DFT results

| Compound | Space group | Functional | Result | observed |
|---|---|---|---|---|
| GdRu₂SiC | Cmcm | DFT-r2SCAN | volume 15.1 Å³ per atom | volume 15.17 Å³/atom (293 K, diffraction) |
| Ac₂TeS₂ | P3̄m1 | r2SCAN+rVV10 | net magnetic moment 0.00 μB per atom | - |